{"compound": "MgHg2ZnTe4", "space_group": "P-4m2", "system": "-1% uniaxial strain along [001]", "method": "DD-RSH-CAM", "calculated band gap [eV]": 1.33}
{"compound": "ZnSiO3", "space_group": "Ibam", "method": "HSE06", "remark": "doubtful: a label or description may not fit the structure that was computed", "calculated band gap [eV]": 5.41}
{"compound": "SrHfS3", "space_group": "I4/mcm", "method": "MS0", "calculated band gap [eV]": 1.62}
{"compound": "Cs3Cl2Br", "space_group": "P-3m1", "method": "HSE06@PBE", "calculated band gap [eV]": 5.82}
{"compound": "intermetallic Nb3ZnIn2", "space_group": "P4/mmm", "method": "TM", "calculated band gap [eV]": 0.00}
{"compound": "intermetallic Mg2Y3Sn", "space_group": "P-3m1", "method": "HSE06", "calculated band gap [eV]": 0.00}
{"compound": "barium bismuth oxide (BaBi2O4)", "space_group": "Fd-3m", "system": "at the lattice parameters of BaLu2O4", "method": "r²SCAN", "calculated band gap [eV]": 1.54}
{"compound": "bismuth sulfide (BiS2)", "space_group": "C2/m", "system": "ε = +1.6% along [001], all other strain components zero", "method": "GW (G0W0 from r2SCAN)", "calculated band gap [eV]": 1.67, "experiment": "BiS2 (monoclinic high-pressure phase, C2/m): band gap 1.1 eV (powder, UV-Vis-NIR spectroscopy)"}
{"compound": "Hg2Mg3SSe4", "space_group": "R3m", "system": "+1.6% uniaxial strain along [0001]", "method": "HSE06", "calculated band gap [eV]": 1.03}
{"compound": "NaCl-type ZnSe", "system": "under 2 GPa pressure", "method": "HSE06", "calculated band gap [eV]": 0.00, "experiment": "ZnSe (F-43m): band gap 2.7 eV (p-type)"}
{"compound": "intermetallic LaAgIn5", "space_group": "P4/mmm", "system": "under biaxial strain of -1.5% in the (001) plane", "method": "HSE06", "calculated band gap [eV]": 0.00}
{"compound": "Ga2AlSbSe3", "space_group": "Cm", "method": "SCAN+rVV10", "calculated band gap [eV]": 0.21}
{"compound": "intermetallic MgCd3Ga5", "space_group": "Fmm2", "system": "[100]–[001] shear strain: +1.2%", "method": "r²SCAN", "calculated band gap [eV]": 0.00}
{"compound": "NbMoO5", "space_group": "P4/n", "system": "on the lattice of VMoO5", "method": "r²SCAN", "remark": "doubtful: a missing or small moment may come from starting with too little spin, or none", "calculated band gap [eV]": 0.00}
{"compound": "zirconium gallium silicide (Zr4GaSi)", "space_group": "I422", "system": "under 3 GPa pressure", "method": "PBEsol", "calculated band gap [eV]": 0.00}
{"compound": "Br", "space_group": "Cmce", "system": "under 2 GPa pressure", "method": "HSE06+D3", "calculated band gap [eV]": 2.74}
{"compound": "L12 PuPd3", "space_group": "Pm-3m", "method": "HSE06", "remark": "not the ground state", "calculated band gap [eV]": 0.00, "experiment": "band gap 0 eV (AuCu3 type, a metal, no gap)"}
{"compound": "KAg2AsO4", "space_group": "I222", "method": "HSE06", "calculated band gap [eV]": 1.91}
{"compound": "wurtzite GeC", "system": "-2.25% equibiaxial strain in (0001), other strain components zero", "method": "GW (G0W0 from PBE)", "calculated band gap [eV]": 2.94}
{"compound": "silver mercury gallium telluride (AgHg2GaTe4)", "space_group": "I-42m", "system": "-2.25% equibiaxial strain in (001), other strain components zero", "method": "SCAN", "calculated band gap [eV]": 0.00}
{"compound": "Ca2AlSbO6", "space_group": "Fm-3m", "method": "LDA", "calculated band gap [eV]": 2.62}
{"compound": "Ga3BP4", "space_group": "I-42m", "system": "under 12 GPa pressure", "method": "M06-SX", "calculated band gap [eV]": 1.69}
{"compound": "Na2SiMoN4", "space_group": "I-4", "system": "at the lattice parameters of Na2GeMoN4", "method": "r2SCAN-L", "calculated band gap [eV]": 2.23}
{"compound": "Pt3NiTe8", "space_group": "R-3m", "method": "HSEsol", "calculated band gap [eV]": 0.00}
{"compound": "Sb2Sc2Se3Te3", "space_group": "R3m", "system": "under biaxial strain of -1.5% in the (0001) plane", "method": "r2SCANh", "calculated band gap [eV]": 0.86}
{"compound": "monoclinic fergusonite LuNbO4", "system": "ε = +2% along [010], all other strain components zero", "method": "HSE06", "calculated band gap [eV]": 5.31}
{"compound": "tetragonal TaRu", "system": "under 4 GPa pressure", "method": "LAK", "calculated band gap [eV]": 0.00}
{"compound": "chalcopyrite MgSiP2", "space_group": "I-42d", "system": "-4.5% [110] uniaxial strain", "method": "QSGW", "calculated band gap [eV]": 2.35, "experiment": "unstrained MgSiP2 (chalcopyrite, I-42d): band gap 2.03 eV"}
{"compound": "Cd4Ag4Bi3Sb", "space_group": "I4mm", "method": "rMS-RPBEl", "calculated band gap [eV]": 0.00}
{"compound": "intermetallic Co3Ag4Cu", "space_group": "P2/m", "system": "under biaxial strain of +0.5% in the (001) plane", "method": "PBEsol+DMFT", "calculated band gap [eV]": 0.00}
{"compound": "B20 RuSi", "system": "under biaxial strain of +0.75% in the (111) plane", "method": "PBEsol", "calculated band gap [eV]": 0.21, "experiment": "unstrained RuSi (P213): band gap 0.31 eV (activated resistivity)"}
{"compound": "intermetallic Eu2MgZnAl6", "space_group": "C222", "method": "r²SCAN", "calculated band gap [eV]": 0.00}